First-principles data

At the PET-OMat-S (machine-learned potential) level, Hf$_4$N (Pm$\bar{3}$m, #221) (-1.5% [001] uniaxial strain) shows a V/N of 18.2 A^3/atom.
At the PET-OMat-S (machine-learned potential) level, TiAlC$_2$ (P$\bar{6}$m2, #187) shows a V/N of 11.8 A^3/atom.
According to MS2, LiYSTe (P3m1, #156) has a V/N of 26.4 A^3/atom.
At the OFR2 level, Hf$_2$Zr$_2$CN$_3$ (P$\bar{3}$m1, #164) shows a V/N of 11.9 A^3/atom.
According to DFT (PBEsol), IrRh2Zn (I4/mmm) has a V/N of 13.5 A^3/atom.
At the hybrid DFT (HSE06) level, AlIn$_5$As$_6$ (P$\bar{3}$1m, #162) shows a V/N of 22.3 A^3/atom.
According to WC, Nb$_4$PdIn (P2/m, #10) has a V/N of 17.6 A^3/atom.
In experiments on PdLi (Pm-3m), the volume is 13.19 Å³/atom (diffraction). At the hybrid DFT (HSE06) level, B2 PdLi shows a V/N of 13.1 A^3/atom.
According to vdW-DF3-opt2, YNi$_3$Cu$_2$ (P6/mmm, #191) (-0.75% (0001) biaxial strain) has a V/N of 13.5 A^3/atom.
At the PET-OMAD-S (machine-learned potential) level, CaGeP$_2$ (I$\bar{4}$2d, #122) shows a V/N of 22.4 A^3/atom.
According to BEEF-vdW, Ti3Pd5 (P4/mmm) has a V/N of 15.9 A^3/atom.
According to DFT (PBEsol), MgScCu$_2$ (Fm$\bar{3}$m, #225) (+2% (111) biaxial strain) has a V/N of 16.1 A^3/atom.